Computed values

Pb4GeS5 (I4), -2.4% biaxial strain in the (001) plane by r2SCAN meta-GGA => calculated band gap 0.82 eV
NiCuZr$_{4}$ (#97) by HSE06 hybrid DFT => calculated band gap 0.00 eV
TaLi$_{7}$O$_{6}$ (#146), +3% shear strain between [11-20] and [1-100] by DD-r2SCANH => calculated band gap 7.58 eV
PtSn$_{2}$HfS$_{8}$ (#156), +2.4% biaxial strain in the (0001) plane by HSE06 hybrid DFT => calculated band gap 1.43 eV
Mn$_{2}$PbF$_{6}$ (#162), spins ferromagnetic by optB88-vdW+U+SOC => calculated band gap 3.34 eV
AgNi3Cu3Al (R3m) by HSE06 hybrid DFT => calculated band gap 0.00 eV
ordered Cd$_{0.75}$Hg$_{0.25}$S (#160), +3% biaxial strain in the (11-20) plane by HSE06 hybrid DFT => calculated band gap 1.25 eV
ZnCd$_{6}$S$_{2}$Se$_{5}$ (#160) by HSE06 hybrid DFT => calculated band gap 1.61 eV
C$_{17}$H$_{15}$NO$_{4}$ (#1), at 6 GPa by r2SCAN+D4 (remark: doubtful: the cell isn't fully relaxed) => calculated band gap 2.25 eV
C$_{6}$H$_{4}$Br$_{2}$O$_{2}$Te (#7), on the lattice of C6H4Br2O2Se by HSE06+D3 => calculated band gap 3.16 eV
V2NbCu3 (P4/mmm) by rev-vdW-DF2 => calculated band gap 0.00 eV
tetragonal HfSrO$_{3}$ (#140), -1.5% uniaxial strain along [110] by r2SCAN0 => calculated band gap 6.79 eV; vs measured: unstrained HfSrO3 (cubic perovskite, Pm-3m): band gap = 6.1 eV
CdLiRb$_{2}$F$_{6}$ (#225), +1% biaxial strain in the (001) plane, other dimensions held by optB88-vdW => calculated band gap 0.00 eV
Ir$_{3}$Mo (#63) by PBEsol+DMFT => calculated band gap 0.00 eV
chalcopyrite GaAgS$_{2}$ (#122), -1.6% biaxial strain in the (110) plane by RS-DDH => calculated band gap 2.24 eV; vs measured: unstrained GaAgS2 (I-42d): band gap = 2.73 eV
In$_{2}$Mg$_{2}$S$_{3}$Te$_{2}$ (#164) by SOGGA11-X => calculated band gap 3.52 eV